BiSrBaSbO6 (space group Cm) by r2SCAN+D3(BJ)-ATM → theoretical smallest direct gap 3.300 eV
α-quartz silica (space group P3_221) by TASK → theoretical smallest direct gap 9.095 eV [experimental value: SiO2 (P42/mnm): optical gap 8.75 eV (single crystal, 290 K, optical absorption threshold)]
Al2YCNO (space group R-3m), on the lattice of ScAl2CNO by GW (G0W0@r2SCAN) → theoretical smallest direct gap 1.794 eV
Sn2CdSrO6 (space group R3) by TASK → theoretical smallest direct gap 2.858 eV
CaMgS2O8 (space group R-3) by TASK → theoretical smallest direct gap 7.964 eV
Rb2AuCuSe2 (space group C2/m) by WC → theoretical smallest direct gap 1.395 eV
BeCN2 (space group I-4m2), at 10 GPa by WC → theoretical smallest direct gap 3.855 eV
BiLi3S4 (space group I-42m) by evGW@r2SCAN → theoretical smallest direct gap 3.124 eV
YSi2NbO8 (space group I-4m2) by TASK → theoretical smallest direct gap 3.572 eV
half-Heusler ScPdSb (space group F-43m), +0.5% biaxial strain in the (001) plane by HSE06 → theoretical smallest direct gap 1.434 eV
SrClI (space group P3m1) by HSE06 → theoretical smallest direct gap 5.197 eV
Ti2ZrSe6 (space group R-3), +1.5% biaxial strain in the (0001) plane by HSE06+D3(BJ) (remark: doubtful: the gap is so narrow that the bands may be crossed or inverted) → theoretical smallest direct gap 0.724 eV
GaLiSi2O6 (space group C222), on the lattice of LiAlSi2O6 by HSE06 → theoretical smallest direct gap 6.765 eV
Sr6SeTe5 (space group C2/m) by AM05 → theoretical smallest direct gap 2.222 eV
Ga6P2As3Sb (space group P-4m2), +3% biaxial strain in the (001) plane, other dimensions held by HSE06 → theoretical smallest direct gap 0.868 eV, energy relative to the unstrained cell 20.22 meV/atom, mean in-plane stress, positive in tension 4.400 GPa
Cs3BrI2 (space group P-3m1) by HSE12 → theoretical smallest direct gap 5.174 eV
InNaCs2H6 (space group Fm-3m), at 3 GPa by TPSSh → theoretical smallest direct gap 2.964 eV
BiLuRa2O6 (space group C2/m), on the lattice of Ra2LaBiO6 by HSE06 → theoretical smallest direct gap 2.328 eV
sodium tellurate (space group I-42m) by SCAN+rVV10 → theoretical smallest direct gap 3.509 eV
Bi2SrO4 (space group C2/m), +0.75% biaxial strain in the (100) plane by HSE06+D3(BJ) → theoretical smallest direct gap 3.804 eV, energy relative to the unstrained cell 0.589 meV/atom, mean in-plane stress, positive in tension 0.723 GPa
YSbO3 (space group R3m), on the lattice of InSbO3 by M06-HF → theoretical smallest direct gap 10.80 eV
ordered PbZr0.5Ti0.5O3 (space group Cm), -1.5% biaxial strain in the (010) plane by MS1 → theoretical smallest direct gap 2.885 eV
chalcopyrite cadmium silicon arsenide by B3LYP+SOC → theoretical smallest direct gap 1.245 eV [experimental value: band gap 1.55 eV (chalcopyrite)]
MgCdZnTe3 (space group R3m) by HSE06 → theoretical smallest direct gap 1.928 eV